Calculated properties

We ran r2SCAN meta-GGA on Ba₅(O₂)₄(OH)₂ (C2) and found that its net moment is 0.00 μB per atom. We ran r2SCAN meta-GGA on BaAu₂P₄ (Fddd) and found that its net moment is 0.00 μB per atom. When K₂PdAs₂ (Cmcm) is calculated with HSE06 with spin-orbit coupling, the excess of the least direct gap over the band gap by HSE06 with spin-orbit coupling is 0.08 eV and the narrowing of HSE06's band gap by spin-orbit coupling is 0.01 eV. When WO3 (Pnma) is calculated with HSE06 hybrid DFT, the computed band gap is 2.60 eV. As measured, WO3 (P21/c) has a band gap of 2.7 eV (n-type). When KNiO₂ (C2/m) is calculated with r2SCAN+rVV10 (remark: the magnetic order is undecided), the net moment is 0.25 μB per atom. We ran HSE06 hybrid DFT on Na₆CeO₅ (I4mm) and found that its computed band gap is 4.14 eV. We ran r2SCAN meta-GGA on RhZn2 (Pnma) and found that its states at Fermi level is 0.316 per eV per atom. We ran r2SCAN+D4 on LiOH·H₂O (Cmc2₁) and found that its volume is 7.5 Å³ per atom. When LiH3O2 (C2/m) is measured, the volume is 7.59 Å³/atom (diffraction). When SrCaCu4S4 (P2/m) is calculated with r2SCAN+rVV10, the net moment is 0.00 μB per atom. When Tl₂TaWO₆ (Imma) is calculated with r2SCAN+U, the density is 9.67 g/cm³ and the states at Fermi level is 0.108 per eV per atom. When YZn2Ga2 (I4/mmm) is calculated with r2SCAN meta-GGA, the density is 6.66 g/cm³, the energy above competing phases is -37 meV/atom, the cohesive energy is 3.07 eV/atom and the states at Fermi level is 0.21 per eV per atom. We ran PBEsol+DMFT at 600 K on Mn₃SiN₄ (I4̄2m) (double counting: following, kelvin: 600) and found that its magnetic ions' share of the states at the poorer edge of the gap by DMFT, taken as 0 if there is no gap or a wide band sets it is 0.0 %. We ran r2SCAN+rVV10 on Pm₂Ac₃AsS₃ (P3m1) (element: F) (remark: 4f levels left out) and found that its mean binding energy of F in the voids is 5.96 eV per atom, its swelling on filling with F is 0.7 %, its F atoms taken up per formula unit is 1, its energy above rivals once filled with F is 56 meV per atom and its mean binding energy of the F that fills it is 5.96 eV. When OsTeSe (Pmn2₁) is calculated with r2SCAN+rVV10, the volume is 20.7 Å³ per atom. When AsHBr₂ (P2₁) is calculated with rVV10, the volume is 23.8 Å³ per atom. We ran DFT (PBE) on CsAu (P6₃/mmc) and found that its density is 4.34 g/cm³ and its cohesive energy is 2.15 eV/atom. In the lab, CsAu (CsCl type, Pm-3m) shows a density of 7.065 g/cm³.